Simulation summary

With r2SCAN+rVV10, we obtain for NbReO6 [P-42_1m, #113] a calculated bandgap of 2.33 eV.

With HSE06, we obtain for LaPaO4 [P4/mmm, #123] a calculated bandgap of 3.88 eV.

Calculations on chalcopyrite InAlAs2 with r2SCAN yield a calculated bandgap of 1.29 eV.

With HSE06, we obtain for K3MoO5 [P4/nmm] a calculated bandgap of 3.55 eV.

With PBEsol, we obtain for Ni3Be2 [R-3m, #166] a calculated bandgap of 0.00 eV.

With HSE06, we obtain for Al2Te2Se [Imm2, #44] a calculated bandgap of 2.71 eV.

Calculations on PtIn14Ge6S28 [P-1] with r2SCANh yield a calculated bandgap of 1.71 eV.

As measured, MgSiAs2 (I-42d) has an optical gap of 1.83 eV (at an unstated temperature). With HSE06, we obtain for chalcopyrite MgSiAs2 [I-42d] a calculated bandgap of 1.80 eV.

Calculations on Hf3NiPt2Sn3 [Imm2, #44] with HSE06 yield a calculated bandgap of 0.79 eV.

Calculations on MgGa2SiN4 [I-42m, #121] with HSE06 yield a calculated bandgap of 4.19 eV.

With HSE06, we obtain for CuPSe2 [P2_1/c, #14] a calculated bandgap of 1.04 eV.

With r2SCAN, we obtain for ReCoAu2Al3 [Cmcm, #63] a calculated bandgap of 0.00 eV.